First-principles data

Compound, Symmetry, Case, Theory, Remark, Result, measured
ordered W0.5Mo0.5S1.75Se0.25, Pm, "neutral W antisite on the Mo site (next to 5 S and 1 Se), 24-atom cell", PBE+D3(BJ), -, computed widest gap near the Fermi level 0.770 eV; computed gap between filled and empty levels 0.770 eV, -
magnesium chromite, I41/amd, "Bi replacing Mg, 1 in 4", PBEsol, -, computed widest gap near the Fermi level 0.948 eV; computed gap between filled and empty levels 0.000 eV, "MgCr2O4 (Fd-3m): band gap = 3.47 eV (nanostructure, UV-vis absorbance)"
gallium aluminum phosphide Ga5AlP6, P3m1, "neutral vacant P site (site 5 of 6), 48-atom cell", LDA, "doubtful: the moment doesn't fit the electron count, so bands are partly filled on this k-mesh", computed widest gap near the Fermi level 0.215 eV; computed gap between filled and empty levels 0.000 eV, -
ordered Sc0.4In0.2Al0.4N, Cm, "neutral In antisite on the Al site (6-fold site), 30-atom cell", PBE0, -, computed widest gap near the Fermi level 3.773 eV; computed gap between filled and empty levels 3.773 eV, -
Ga5P4As, Cm, "Mg substituting for Ga (site 2 of 5), 1 in 15", PBE, -, computed widest gap near the Fermi level 1.431 eV; computed gap between filled and empty levels 0.000 eV, "undoped GaP0.8As0.2 (alloy, F-43m): band gap = 2.06 eV (polycrystal, indirect, photovoltaic and luminescence)"
SnSi7, P-43m, -, r2SCAN, -, computed widest gap near the Fermi level 0.398 eV; computed gap between filled and empty levels 0.398 eV, -
ScInSi2O7, C2, -, PBEsol, -, computed widest gap near the Fermi level 3.587 eV; computed gap between filled and empty levels 3.587 eV, -
yttrium scandium gallium nitride YScGaN3, P3m1, "O replacing N (next to 3 Ga and 3 Sc), 1 in 12", PBE, -, computed widest gap near the Fermi level 0.820 eV; computed gap between filled and empty levels 0.000 eV, -
B3 beryllium selenide, -, -, SCAN, -, computed widest gap near the Fermi level 3.108 eV; computed gap between filled and empty levels 3.108 eV, band gap = 4.0 eV
wurtzite magnesium telluride, -, "neutral O in an interstitial position, 36-atom cell", PBE0, -, computed widest gap near the Fermi level 3.426 eV; computed gap between filled and empty levels 3.426 eV, "undoped MgTe (β, wurtzite, P63mc): band gap = 3.49 eV (direct)"
potassium tantalum niobium oxide K3TaNb2O9, Cm, "N replacing O (site 6 of 6), 5.56% N", SCAN, doubtful, computed widest gap near the Fermi level 0.873 eV; computed gap between filled and empty levels 0.675 eV, -
ZnCd5Se3Te3, Cm, "neutral Se antisite on the Te site (next to 3 Cd and 1 Zn), 36-atom cell", PBEsol, -, computed widest gap near the Fermi level 0.360 eV; computed gap between filled and empty levels 0.360 eV, -
magnesium thioindate, I41/amd, "Se replacing S, 1 in 16", HSE06@PBE, -, computed widest gap near the Fermi level 2.479 eV; computed gap between filled and empty levels 2.479 eV, -
6H-ZnS, P63mc, "neutral S vacancy (site 2 of 3), 36-atom cell", revPBE+D3, -, computed widest gap near the Fermi level 2.378 eV; computed gap between filled and empty levels 2.378 eV, "undoped ZnS (6H, P63mc): band gap = 3.84 eV"
ZnTe, F-43m, "neutral Zn vacancy, 32-atom cell", PBE, "doubtful: the moment doesn't fit the electron count, so bands are partly filled on this k-mesh", computed widest gap near the Fermi level 1.118 eV; computed gap between filled and empty levels 0.000 eV, "undoped ZnTe (zinc blende, F-43m): band gap = 2.25 eV"
Ga3P2As, P3m1, "neutral As antisite on the P site (site 2 of 2), 24-atom cell", r2SCAN, -, computed widest gap near the Fermi level 1.610 eV; computed gap between filled and empty levels 1.610 eV, -
indium gallium aluminum nitride InGaAl4N6, Cm, -, HSE06@PBE, -, computed widest gap near the Fermi level 3.706 eV; computed gap between filled and empty levels 3.706 eV, -
ordered Ge0.5Si2.5N4, I-4, "neutral native N interstitial, 28-atom cell", LDA, -, computed widest gap near the Fermi level 1.626 eV; computed gap between filled and empty levels 0.000 eV, -
ordered WSe1.75S0.25, -, "Sb replacing W (next to 6 Se) in a sheet, 8.33% Sb", PBEsol, doubtful, computed widest gap near the Fermi level 0.426 eV, -
HfZrTi2Se8, Pm, "neutral Se vacancy (site 4 of 8), 24-atom cell", PBEsol, -, computed widest gap near the Fermi level 0.513 eV; computed gap between filled and empty levels 0.000 eV, -
ordered Mo0.75W0.25SSe, R3m, "Sb replacing Se (next to 3 Mo), 1 in 8", LDA, -, computed widest gap near the Fermi level 0.467 eV; computed gap between filled and empty levels 0.000 eV, -
ZnSe2O5, Pbcn, "neutral O vacancy (site 2 of 3), 32-atom cell", r2SCAN, -, computed widest gap near the Fermi level 1.951 eV; computed gap between filled and empty levels 1.951 eV, -
InScSiGeO7, P1, -, LDA, -, computed widest gap near the Fermi level 2.944 eV; computed gap between filled and empty levels 2.944 eV, -
ordered W0.25Mo0.75SeTe, Imm2, "neutral vacant Se site (next to 1 Mo and 2 W), 24-atom cell", PBE, -, computed widest gap near the Fermi level 0.461 eV; computed gap between filled and empty levels 0.461 eV, -
beta-YDS, C2/m, "Ga replacing Si, 25% Ga", PBEsol, -, computed widest gap near the Fermi level 4.497 eV; computed gap between filled and empty levels 0.000 eV, -
ordered LiTa0.5Nb0.5O3, R3, -, PBE0, -, computed widest gap near the Fermi level 5.760 eV; computed gap between filled and empty levels 5.760 eV, -
ordered Mg0.5Cd0.5S0.25Te0.75, Pmm2, "In replacing Cd (next to 4 Te), 1 in 8", PBEsol, -, computed widest gap near the Fermi level 0.974 eV; computed gap between filled and empty levels 0.000 eV, -
TiSiO4, C2, -, HSE06, -, computed widest gap near the Fermi level 5.402 eV; computed gap between filled and empty levels 5.402 eV, -
Hg3AsSe4I, P63mc, "Sb replacing Se (next to 1 As and 2 Hg), 1 in 16", PBE+D3(BJ), -, computed widest gap near the Fermi level 0.305 eV; computed gap between filled and empty levels 0.000 eV, undoped Hg3AsSe4I (P63mc): band gap = 2.13 eV (optical absorption)
scandium indium nitride Sc5In2N7, Immm, -, r2SCANh, -, computed widest gap near the Fermi level 1.998 eV; computed gap between filled and empty levels 1.998 eV, -
ordered MgIn0.5Al1.5O4, Cm, -, HSE06+D3(BJ)-ATM, -, computed widest gap near the Fermi level 4.509 eV; computed gap between filled and empty levels 4.509 eV, -
zinc-blende AlAs, F-43m, "neutral As vacancy, 32-atom cell", PBE+D3(BJ), -, computed widest gap near the Fermi level 0.990 eV; computed gap between filled and empty levels 0.000 eV, undoped AlAs (F-43m): band gap = 2.16 eV (approximate)